[PET-OMat-S (machine-learned potential)] Ni9Ga3BC2 in #164: volume = 11 Å³ per atom
[DFT-PBEsol] MgLa2Pt2Al3 in #8: volume = 21 Å³ per atom
[DFT-PBEsol] NaMgSb in #129: volume = 27 Å³ per atom; vs measured: volume 27.57 Å³/atom (diffraction)
[DFT-PBEsol] MoCo3Al2 in #123: volume = 12 Å³ per atom
[EAM (force field)] FeCo5 in #123: volume = 11 Å³ per atom
[MACE-MPA-0 (machine-learned potential)] TiRuO4 in #14: volume = 11 Å³ per atom
[DFT-PBEsol] In6Ga2PtO8 in Fm-3m: volume = 15 Å³ per atom
[DFT-HSE06] MgCo2AsP in #42: volume = 13 Å³ per atom
[r2SCAN+rVV10] Mg2VI6 in C2/m: volume = 34 Å³ per atom
[PET-OMAD-S+D3(BJ) (machine-learned potential)] Al2Ga2TeSeS2 in #8: volume = 23 Å³ per atom
[MACE-MPA-0 (machine-learned potential)] Ca2Au3Al4Si2 in #65: volume = 20 Å³ per atom
[DFT-PBEsol] Ta4Se3S3 in #6: volume = 18 Å³ per atom
[PET-OMat-S (machine-learned potential)] Y2IrNiZn in #44: volume = 19 Å³ per atom
[SG4] Mg2AlGa3O8 in #166: volume = 10 Å³ per atom
[DFT-PBEsol] YHfN2 in #166: volume = 13 Å³ per atom
[SevenNet-0 (machine-learned potential)] post-titanite CaGe2O5: volume = 11 Å³ per atom; vs measured: CaGe2O5 (P1): volume 11.28 Å³/atom (diffraction)